According to DFT-r2SCAN, BaGa2MoS6 in Pc has a volume of 25.4 Å³/atom.
At the DFT-r2SCAN level, Ba2GaSe3 in C2/c shows a net magnetic moment of 0.00 μB/atom.
According to r²SCAN+rVV10, Mg2Ga2PN5 in Pna21 has a volume of 11.0 Å³/atom.
According to DFT-r2SCAN, Ti3O3N in Pm-3m has a net magnetic moment of 0.00 μB/atom.
At the r²SCAN+rVV10 level, Cs3TlI4 in R-3m shows a formation energy of -1.49 eV/atom.
At the r²SCAN+rVV10 level, CsBaBi in P4/nmm shows a bulk modulus of 13 GPa.
At the DFT-HSE06 level, Ba6Si2OS in P21/c shows a computed least direct gap of 1.19 eV.
At the DFT-r2SCAN level, TaIrB in Pnma shows a formation energy of -0.65 eV/atom.
At the r²SCAN+U level, MnRuO3 in R-3 shows a volume of 10.9 Å³/atom.
At the DFT-r2SCAN level, Mn2MoN3 in Cm shows a net magnetic moment of 0.00 μB/atom.
At the DFT (HSE06) level, Cu2ZnMnIn2O6 in Pm shows a band gap of the HSE06 run from which G0W0 starts of 1.70 eV.
At the DFT-r2SCAN level, Cr2Be17 in R-3m shows a density of 2.65 g/cm³, an energy above competing phases of 18 meV/atom, a cohesive energy of 3.83 eV/atom and a states at Fermi level of 0.15 per eV per atom.
According to DFT-r2SCAN, Er4MgMn in F-43m has a shear modulus of 14 GPa and a Young's modulus of 37 GPa.
At the DFT-r2SCAN level, CeCoB4 in Cmmm shows a density of 6.71 g/cm³, an energy above competing phases of 71 meV/atom, a cohesive energy of 6.10 eV/atom and a states at Fermi level of 0.32 per eV per atom.
According to r²SCAN+rVV10, Ag2ScSbO5 in P3 has a formation energy of -1.76 eV/atom.
At the DFT-r2SCAN level, a TaMn2Fe6(121) slab in Imm2 shows a surface energy of 2.47 J/m2.
According to DFT-r2SCAN, Sr2CoRh in P2/m has a largest atomic moment of 1.92 μB, a magnetisation of 0.00 T, a size of the spin polarisation at Fermi level of 0.00 % and a lead of parallel spins over the best other order of -25 meV per magnetic atom.
At the a Pourbaix diagram (r²SCAN, with tabulated energies of ions and oxides) level, δ-yttrium dihydride (pH: 7) shows a driving force to decompose in water at pH 7 and 0 V of 1.44 eV per atom, a share of its atoms other than O and H that dissolve or leave as gas at pH 7 and 0 V of 100 % and a volume of the solids with oxygen that it turns into at pH 7 and 0 V, over its own of 0.0.
At the DFT-r2SCAN level, V3MnB8 in P6/mmm shows a largest atomic moment of 2.94 μB, a magnetisation of 0.00 T, a size of the spin polarisation at Fermi level of 0.00 % and a lead of parallel spins over the best other order of -63 meV per magnetic atom.
At the DFT-r2SCAN level, Ga2Sn2O5 in P21/c shows a formation energy of -1.74 eV/atom.
At the r²SCAN+rVV10 level, GaSnTaS5 in P1 shows a density of 4.82 g/cm³, an energy above competing phases of 68 meV/atom, a cohesive energy of 4.59 eV/atom and a states at Fermi level of 0.16 per eV per atom.
At the DFT-r2SCAN level, a Na2Ti2NbTe5(010) slab in Pmm2 shows a surface energy of 0.51 J/m2.
In the lab, HgSe (F-43m) shows an ionisation energy of 5.8 eV (photoelectric threshold). At the r²SCAN+rVV10 level, a (010)-oriented surface of mercury selenide (HgSe) in Pnma shows an ionization energy of 6.03 eV.
At the DFT-r2SCAN level, MgTi3C2N2 in R-3m shows a volume of 10.0 Å³/atom.
At the DFT-r2SCAN level, Au2Si3Bi in P-1 shows a density of 8.54 g/cm³, an energy above competing phases of 58 meV/atom, a cohesive energy of 3.81 eV/atom and a states at Fermi level of 0.16 per eV per atom.
According to DFT-r2SCAN, BaZnGe in P63/mmc has a formation energy of -0.60 eV/atom.
At the DFT-r2SCAN level, Fe4Ni5Sn9 in Cmmm shows a net magnetic moment of 0.00 μB/atom.
According to DFT-r2SCAN, Zr4PtGa3 in Amm2 has a density of 8.31 g/cm³, an energy above competing phases of 52 meV/atom, a cohesive energy of 5.41 eV/atom and a states at Fermi level of 0.64 per eV per atom.
At the DFT-r2SCAN level, ScNbTcIn in F-43m shows a volume of 18.3 Å³/atom.
At the DFT-r2SCAN level, TaTcO4 in I41md shows a density of 8.36 g/cm³, an energy above competing phases of 37 meV/atom and a cohesive energy of 6.63 eV/atom.
According to r²SCAN+U, ZnFeInO4 in P2/m has a net magnetic moment of 0.00 μB/atom.
According to DFT-r2SCAN, the (10-10) surface of wurtzite MnO in P63mc has an ionization energy of 3.74 eV.